Computed values

When ZnTiCo₆C₂ [P4/mmm, tetragonal] is calculated with r2SCAN (remark: doubtful), the density of states within about 0.2 eV of the Fermi energy is 0.375 states/eV per atom.
When MnFe₂Co [Imm2, orthorhombic] is calculated with r2SCAN (remark: doubtful: it includes the strain energy of another functional's geometry), the E_form is 0.0 eV/atom.
We ran PBE on In3AuSn [Cm] and found that its density of states within about 0.2 eV of the Fermi energy is 0.441 states/eV per atom.
We ran PBE on TaMo₃N₄ [R3̄m, rhombohedral] (external pressure of 6 GPa) and found that its density of states within about 0.2 eV of the Fermi energy is 0.650 states/eV per atom.
We ran PBEsol on Zr₂IrRuNi₂Si₄ [C222, orthorhombic] and found that its density of states within about 0.2 eV of the Fermi energy is 0.524 states/eV per atom.
When ordered GaP₀.₅As₀.₅ [P3m1, trigonal] (+4.5% shear, axes [112̄0] and [11̄00]) is calculated with PET-OMat-S+D3(BJ) (machine-learned potential) (remark: without LO-TO splitting), the top zone-centre optical mode is 347 cm-1.
When TiMoAl₆ [P4/mmm, tetragonal] (uniaxially strained by +2% along [001]) is calculated with EAM (force field) (remark: doubtful: it relaxed to a cell whose proportions differ from the given one's by over 8%), the V/N is 17 Å3/atom.
We ran PET-OMAD-S (machine-learned potential) on Hf₃Nb₂Al₃ [P6₃/mcm, hexagonal] and found that its Hill-averaged shear modulus G_H is 50.92 GPa, its E_VRH is 133.7 GPa, its C11 is 192.9 GPa, its C12 is 103.0 GPa, its C13 is 77.01 GPa and its C33 is 177.2 GPa.
When MnP-type iron arsenide is calculated with r2SCAN, the highest spin moment of any atom is 1.676 μ_B. As measured, FeAs (Pnma) has an ordered moment of 0.5 μB (MnP type, for Fe, double-helical spin order).
When HfTaVC₃ [C2/c, monoclinic] is calculated with PBE, the ⟨d_NN⟩ (V site, 6-fold coordination) is 2.200 Å.
When zinc blende indium(III) phosphide (uniaxially strained by -3% along [110]) is calculated with GFN1-xTB (tight binding) (remark: without LO-TO splitting), the top zone-centre optical mode is 341 cm-1. Experiment gives unstrained InP (zincblende, F-43m) a highest zone-centre phonon of 308.2 cm⁻¹ (4.2 K, quoted from earlier work).
When Li₂H₂OS [Pm, monoclinic] is calculated with LDA (remark: doubtful), the hole conductivity effective mass (directional harmonic mean) is 0.680 m_e.
We ran PBEsol on B2 AgSc [Pm-3m] and found that its density of states within about 0.2 eV of the Fermi energy is 0.843 states/eV per atom, its ⟨v_F⟩ is 4.422 10⁵ m/s, its Hill-averaged shear modulus G_H is 33.91 GPa, its E_VRH is 90.93 GPa, its C11 is 119.4 GPa and its C12 is 83.21 GPa.
When Pd2Ge [Pnma] is calculated with MACE-MPA-0 (machine-learned potential), the V/N is 16 Å3/atom.
We ran PBE+U on Ag₂Mn₂TeO₆ [C2/m, monoclinic] and found that its magnetization M is 0.0 μB/atom.
When SnPbS₂ [Fd3̄m, cubic] is calculated with r2SCAN, the calculated electronic band gap is 0.0 eV. Experimentally, SnPbS2 (Pnma) has an optical gap of 1.05 eV.
We ran r2SCAN on ordered Ta₀.₅Nb₀.₅MoAl₆ [Pmmm, orthorhombic] (+3% biaxial strain parallel to (001)) and found that its maximum first-shell bond length around molybdenum is 2.893 Å and its lattice strain Δd/d_0 of the (001) planes is -1.494 %.
We ran MACE-MPA-0 (machine-learned potential) on RhPd [P4/mmm, tetragonal] (uniaxially strained by -2.4% along [110]) (remark: without LO-TO splitting) and found that its top zone-centre optical mode is 190 cm-1.
When α-caesium lead iodide (external pressure of 1 GPa) is calculated with PBE, the V/N is 49 Å3/atom. In the lab, CsPbI3 (Pnma) at ambient pressure shows a volume of 44.39 Å³/atom (293 K, diffraction).
We ran PBE on B1 silicon carbide (uniaxially strained by +2.4% along [111]) (remark: doubtful) and found that its strain-induced change in total energy is 9.602 meV per atom.
We ran SevenNet-0 (machine-learned potential) on Ta₃Hf₂CrSb₂ [Pm, monoclinic] and found that its wavenumber of the lowest-lying optical phonon at the Brillouin zone centre (negative if imaginary) is 79.62 cm-1.
We ran PBE on Mo₂Ga₅ [P4/mbm, tetragonal] (+3.6% shear, axes [100] and [001]) and found that its mean NN distance is 2.693 Å, its shortest Mo–X distance (X in the first shell) is 2.670 Å and its maximum first-shell bond length around molybdenum is 2.843 Å.
When CuAu-I ordered In₀.₅Ga₀.₅As [P4̄m2, tetragonal] is calculated with LAK, the calculated electronic band gap is 0.4 eV. Experiment gives In0.5Ga0.5As (alloy) a band gap of 0.8 eV (polycrystal, 100 K, direct, n = 5e16 to 2.5e18 cm-3, photoconductivity).
We ran MACE-MPA-0+D3(BJ) (machine-learned potential) on OsSnO [Pmn2₁, orthorhombic] (remark: doubtful: it relaxed to a cell whose proportions differ from the given one's by over 8%) and found that its V/N is 15 Å3/atom.
We ran PET-MAD-S 1.6+D3(BJ) (machine-learned potential) on tetragonal lanthanum niobate (+0.5% biaxial strain parallel to (001)) and found that its wavenumber of the lowest-lying optical phonon at the Brillouin zone centre (negative if imaginary) is 79.88 cm-1.
We ran r2SCAN on LuScSi₂O₇ [C2, monoclinic] (external pressure of 8 GPa) and found that its V/N is 11 Å3/atom.
We ran r2SCAN on Mo₃ReS₄Se₄ [P3m1, trigonal] and found that its magnetization M is 0.1 μB/atom.
We ran PBE on Fe₆PtGe [P4/mmm, tetragonal] (uniaxially strained by -2.4% along [001]) and found that its strain averaged over the two transverse directions is 1.083 %.
We ran PBEsol on AlN (aluminum nitride) [P6̄m2, hexagonal] (remark: doubtful: it includes the strain energy of another functional's geometry) and found that its relative energy vs. the wurtzite polymorph is 766.2 meV per atom.
When CuSn₄AuBi₄ [C2, monoclinic] (+1.6% biaxial strain parallel to (001)) is calculated with PBE+D3(BJ), the density of states within about 0.2 eV of the Fermi energy is 0.533 states/eV per atom.
We ran LDA on SnSi₂O₆ [C222, orthorhombic] (external pressure of 2.5 GPa) and found that its V/N is 15 Å3/atom.
We ran PBE on KNaSbNbO₆ [F4̄3m, cubic] (+1.5% biaxial strain parallel to (110)) and found that its V/N is 13 Å3/atom.